Simulation summary

When a substitutional chlorine impurity at the selenium site (ClSe) in Nb1 S8 Se2 Sn4 (No. 164) (1 out of 6) is calculated with HSEsol, the density of states within about 0.4 eV of the Fermi energy is 0.202 states/eV per atom. We ran r²SCAN on the Fe1 Mn4 Ni5 (110) surface (No. 123) (7.7 Å thick film) and found that its surface energy per unit area is 2.02 J/m2. We ran PET-OMat-S (machine-learned potential) on Al3 Cu2 Ni1 Y3 (No. 189) and found that its cell volume per atom is 18.9 Å^3/atom. When neutral antimony on the rhodium site (SbRh) (4-fold site) in La2 Mn1 Rh3 Sb4 (No. 115) (30-atom supercell, elemental reference states) is calculated with PET-OMat-S (machine-learned potential), the energy of formation is 1.88 eV. We ran SevenNet-0 (machine-learned potential) on C1 Cr2 Ga1 (No. 166) and found that its lowest zone-centre optic mode frequency (negative when imaginary) is 96.27 cm-1. We ran HSE on a substitutional gold impurity at the palladium site (AuPd) in La3 Ni7 Pd2 (No. 12) (1 out of 6) and found that its substitution energy E_sub is 0.30 eV. We ran HSEsol on the (100) surface of In3Al2Sb5 (Imm2) (6.8 Å film) and found that its electron affinity (EA) is 4.50 eV. When a neutral barium vacancy (VBa) in Ba2 Bi1 O6 Sc1 (No. 148) (30-atom supercell, elemental reference states) is calculated with GGA-PBEsol, the energy of formation is 9.34 eV. When the (100) surface of Ba2SrAg (Pnma) (4.2 Å film) is calculated with r2SCAN+SOC, the density of states within about 0.2 eV of the Fermi energy is 1.145 states/eV per atom. When a neutral carbon vacancy (VC) (site 6 of 7) in C7 Hf4 Nb2 Ti1 (No. 44) (28-atom simulation cell) is calculated with r2SCAN+SOC, the density of states within about 0.4 eV of the Fermi energy is 0.227 states/eV per atom. We ran TASK on the Ni1 O4 W1 (001) surface (No. 14) (10.0 Å thick film) and found that its total magnetic moment per atom is 0.33 Bohr magnetons per atom. When Hf1 N2 Sc1 (No. 194) is calculated with HSE, the density of states within about 0.4 eV of the Fermi energy is 0.229 states/eV per atom. When the (110) surface of Nb5Cr4Fe (P4/mmm) (6.5 Å film) is calculated with HSE03, the total magnetic moment per atom is 0.88 Bohr magnetons per atom. We ran HSE on a thin (100)-oriented layer of Ca1 Mg1 Pd1 (thickness of about 14 Å, with substitution of the outermost Mg by Cd) and found that its electron work function is 3.80 eV. We ran GGA-PBEsol on the (100) surface of CeCuOS (P4/nmm) (7.7 Å film) and found that its average nearest-neighbor distance is 2.235 Å, its slab thickness between the outermost nuclei is 5.933 Å and its separation of the closest pair of atoms is 2.213 Å. We ran TPSSh on chalcopyrite CuGaS2 and found that its theoretical widest gap in the density of states around E_F is 1.735 eV and its theoretical HOMO-LUMO gap is 1.735 eV. As measured, it has a band gap of 2.43 eV (chalcopyrite).